Computed values

Formula & Space group & System & Theory & Computed E$_g$^dir [eV] & experiment \\
\hline
alpha-rhodium(III) oxide & - & - & HSE06@PBE & 2.179 & Rh2O3 (III, Pbca): band gap = 1.2 eV \\
zinc blende germanium carbide & - & ε_[111] = +2.4%, uniaxial & GW (G0W0 from PBE) & 3.542 & - \\
Ba$_2$CsAsBr$_2$ & P$\bar{6}$m2, hexagonal & biaxial ε$_∥$ = -1.5%, (0001) plane & HSE06 & 1.483 & - \\
SiZrO$_4$ & I$\bar{4}$m2 & biaxially strained by -1.2% in the (001) plane & GW (G0W0 from PBE) & 5.299 & - \\
GeSi$_7$C$_8$ & P3m1 & ε_[0001] = +1%, uniaxial & rVV10 & 3.454 & - \\
CaLaAlO$_4$ & I4mm & biaxially strained by +1% in the (110) plane & r2SCAN & 3.830 & - \\
ScSbSe$_2$Te & - & two-dimensional crystal & HSE06 & 1.784 & - \\
w-boron nitride & - & - & GW (G0W0 from PBE) & 10.16 & BN (hexagonal (layered), P63/mmc): smallest direct gap = 6.42 eV (film, 300 K, photocurrent excitation spectroscopy) \\
ScInO$_3$ & R32 & ε_[1$\bar{1}$00] = +0.5%, uniaxial & vdW-DF-cx & 3.112 & - \\
Mo$_4$S$_5$SeTe$_2$ & Cm & +1.5% biaxial strain parallel to (100), zero out-of-plane strain & PBE+rVV10L & 0.594 & - \\
PbSb$_2$S$_2$Te$_2$ & R3m & - & HSE06 & 0.160 & - \\
Ga$_2$AlN$_3$ & P6$_3$mc & biaxially strained by -1% in the (10$\bar{1}$0) plane & HSE06@PBE & 3.933 & Ga2AlN3 (alloy, P63mc): band gap = 4.09 eV (film, photoluminescence peak) \\
aluminum nitride (AlN) & - & two-dimensional crystal & HSE06 & 4.861 & - \\
SnHf$_2$SiO$_8$ & Pm & - & HSE06@PBE & 4.694 & - \\
TiZr$_2$O$_6$ & Immm & 3 GPa & r2SCANh & 3.038 & - \\
SrPbZrTiO$_6$ & F$\bar{4}$3m & - & PW91 & 2.491 & - \\
ilmenite zinc metastannate & - & biaxially strained by +3% in the (0001) plane & HSE06 & 2.946 & unstrained ZnSnO3 (R-3): band gap = 3.7 eV (powder, optical absorption) \\
LaYSc2O6 & P4/mmm & - & r2SCAN & 3.045 & - \\
Mg$_5$Cd$_3$Se$_8$ & P222 & - & HSE06@PBE & 2.649 & - \\
YLuO3 & R-3c & - & HSE06@PBE & 5.463 & - \\
ZrSSe & - & two-dimensional crystal & HSE06 & 2.080 & - \\
gallium(II) sulfide (GaS) & R3m & under uniaxial strain of +3.6% in the [0001] direction, other dimensions fixed & PBE & 1.843 & unstrained GaS (hexagonal, P63/mmc): smallest direct gap = 3.05 eV \\
Li5Cl4Br & Immm & at 2.5 GPa & PBE0@PBE & 8.058 & - \\
Ba$_3$CaMg$_2$B$_3$O$_9$F$_3$ & R3 & - & r2SCAN+rVV10 & 4.398 & - \\
Zr3S2Se4 & P-3m1 & on the lattice of Sn3S2Se4 & SCAN & 1.034 & - \\
tungsten disulfide (WS$_2$) & - & two-dimensional crystal & r2SCAN & 1.920 & - \\
bismuth sulfide (Bi$_2$S$_3$) & Pnma & at the lattice parameters of Bi$_2$Se$_3$ & RPBE & 1.400 & - \\
cubic indium nitride & - & - & HSE06 & 0.383 & band gap = 0.61 eV (zincblende, direct) \\
copper(I) selenide (Cu$_2$Se) & Pn$\bar{3}$m & - & HSE06 & 2.893 & Cu2Se (fluorite, Fm-3m): band gap = 1.2 eV (300 K, direct, uncertain) \\
Ba$_2$ScTaO$_6$ & Fm$\bar{3}$m & at the lattice parameters of Ba$_2$GaTaO$_6$ & HSEsol & 4.702 & unstrained Ba2ScTaO6 (Fm-3m): band gap = 4.66 eV (powder, diffuse reflectance) \\
Mg2SnGeO6 & R3 & - & r2SCAN0 & 6.266 & - \\
Ba$_2$SnTiO$_6$ & P4/mmm & - & revPBE & 1.749 & - \\